First-principles data

| compound | symmetry | case | functional | remark | result | observed |
|---|---|---|---|---|---|---|
| monoclinic MgMnOS | Cm, no. 8 | ε_[100] = +3.6%, uniaxial | DFT-PBE | - | magnetic moment 0.00 μ_B/atom | - |
| CuAu-type InGaP2 | - | - | r²SCAN+rVV10+SOC | - | minimum optical phonon frequency ω_min at the Γ point (imaginary modes negative) 83.46 cm-1 | - |
| cubic MgZnAl4O8 | F-43m, no. 216 | +1.5% (001) biaxial strain | DFT-PBE | - | reciprocal of the direction-averaged inverse hole effective mass 1.060 mₑ; strain-induced change in total energy 3.230 meV atom⁻¹; average in-plane stress (σxx + σyy)/2 (tensile > 0) 3.630 GPa | - |
| tetragonal IrCu | P4/mmm, no. 123 | - | DFT-PBEsol | - | minimum optical phonon frequency ω_min at the Γ point (imaginary modes negative) 171.5 cm-1 | - |
| rhombohedral In2Al3Bi5 | R3m, no. 160 | - | PET-OMat-S (machine-learned potential) | - | mean atomic volume 36.2 Å^3/atom | - |
| NaLaTi2O6 | I-42m | - | SevenNet-l3i5+D3(BJ) (machine-learned potential) | - | E_form -3.10 eV/atom | - |
| InSbSeTe2 | - | 2D slab, strained +6% along both in-plane axes | DFT-PBE | doubtful | ionization potential 5.63 eV | - |
| cubic NbRuMo2 | Fm-3m, no. 225 | - | DFT-PBE | - | incompressibility 244 GPa | - |
| MoTeSe | R3m | +3% biaxial strain in the (0001) plane | PBE+D3(BJ) | - | mean atomic volume 22.5 Å^3/atom | - |
| monoclinic Ge4SSe3 | Pm, no. 6 | ε_[100] = +2%, uniaxial | rev-vdW-DF2 | - | mean atomic volume 23.1 Å^3/atom | - |
| L11 PtCo | - | - | DFT (LDA) | - | magnetic moment 1.04 μ_B/atom | PtCo (P4/mmm): net moment 1.2 μB/atom |
| orthorhombic BiSBr | Pnma, no. 62 | lattice fixed to that of BiSCl | PBE0@PBE | - | calculated smallest valence-to-conduction band gap at the same k-point 3.375 eV | BiSBr (Pnma): smallest direct gap 2.25 eV (nanostructure, optical absorption) |
| Fe2CoPd | Cmmm | +2% biaxial strain in the (010) plane, other dimensions held | DFT-PBEsol | - | mean nearest-neighbor separation 2.456 angstrom; minimum first-shell distance around Fe 2.283 angstrom; d_max from Fe to its first coordination shell 2.819 angstrom | - |
| orthorhombic WGeO4 | Pnna, no. 52 | +0.5% (010) biaxial strain | PET-OMAD-S (machine-learned potential) | - | mean atomic volume 13.1 Å^3/atom | - |
| trigonal Ge11C | P3m1, no. 156 | - | r²SCAN+D3(BJ) | - | mean atomic volume 21.0 Å^3/atom | - |
| trigonal Sn3S5Se | P3m1, no. 156 | - | DFT (LDA) | - | mean atomic volume 21.9 Å^3/atom | - |
| tetragonal YTiGe | P4/nmm, no. 129 | - | DFT-r2SCAN | doubtful: it includes the strain energy of another functional's geometry | E_form -0.78 eV/atom | - |
| cubic V4P | Pm-3m, no. 221 | - | DFT-PBEsol | doubtful | electronic density of states near the Fermi level (within about 0.2 eV) 1.526 states/eV per atom | - |
| hexagonal In2GaAlS6 | P-6m2, no. 187 | - | SevenNet-0 (machine-learned potential) | - | modulus of rigidity (Hill average) 19.60 GPa; Young's modulus (Voigt–Reuss–Hill average) 53.88 GPa; elastic stiffness coefficient c11 92.54 GPa; elastic stiffness coefficient c12 71.66 GPa; elastic stiffness coefficient c13 52.13 GPa; elastic stiffness coefficient c33 108.1 GPa | - |
| orthorhombic TlAlPAs | Pmn2_1, no. 31 | - | PET-OMat-S (machine-learned potential) | without LO-TO splitting | highest Γ-point phonon frequency 392 cm-1 | - |
| neighborite (NaMgF3) | - | +2.25% biaxial strain parallel to (001), zero out-of-plane strain | PET-OMat-S+D3(BJ) (machine-learned potential) | - | strain-induced change in total energy 6.130 meV atom⁻¹; average in-plane stress (σxx + σyy)/2 (tensile > 0) 3.644 GPa | - |
| tetragonal NbRuNiSi2 | I-4m2, no. 119 | - | DFT-PBE | - | mean atomic volume 14.0 Å^3/atom | - |
| tetragonal Pt4AgCuIn2 | P4/mmm, no. 123 | ε = -4.5% along [110], all other strain components zero | MACE-MPA-0 (machine-learned potential) | - | strain-induced change in total energy 30.77 meV atom⁻¹; uniaxial normal stress (compression negative) -14.54 GPa | - |
| HfMnAl | Amm2 | - | DFT-PBE | - | mean atomic volume 15.9 Å^3/atom | - |
| ilmenite-type ZnSnO3 | - | +2% (0001) biaxial strain | DFT-HSE06 | - | calculated bandgap 2.94 eV | unstrained ZnSnO3 (R-3): optical gap 3.7 eV (at an unstated temperature, by optical absorption) |
| trigonal Zn2SSe | P3m1, no. 156 | -4.5% (0001) biaxial strain | DFT-PBE | - | reciprocal of the direction-averaged inverse hole effective mass 0.319 mₑ; strain-induced change in total energy 39.64 meV atom⁻¹; average in-plane stress (σxx + σyy)/2 (tensile > 0) -6.655 GPa | - |
| trigonal MoReS3Se | P3m1, no. 156 | - | PBE+D3(BJ) | - | electronic density of states near the Fermi level (within about 0.2 eV) 0.515 states/eV per atom; spin polarization around the Fermi energy 15.06 %; maximum atom-resolved spin moment 0.379 μ_B | - |
| rhombohedral GaIn4P4As | R3m, no. 160 | - | DFT-r2SCAN | - | me* 0.08 mₑ | - |
| rhombohedral K6NbAsSe8 | R3, no. 146 | - | PET-MAD-S 1.6 (machine-learned potential) | - | minimum optical phonon frequency ω_min at the Γ point (imaginary modes negative) 20.41 cm-1 | - |
| trigonal MgHg2SnO5 | P3m1, no. 156 | - | r²SCAN+D3(BJ) | - | calculated bandgap 0.00 eV | - |
| tetragonal ZnGeSe2 | P4mm, no. 99 | - | DFT-PBE | doubtful: it includes the strain energy of another functional's geometry | E_form -0.10 eV/atom | - |
| rhombohedral ScSbSe2Te | R3m, no. 160 | ε_[1-100] = +1.5%, uniaxial | PBE+D3(BJ) | - | reciprocal of the direction-averaged inverse hole effective mass 0.466 mₑ; strain-induced change in total energy 1.189 meV atom⁻¹; uniaxial normal stress (compression negative) 0.989 GPa | - |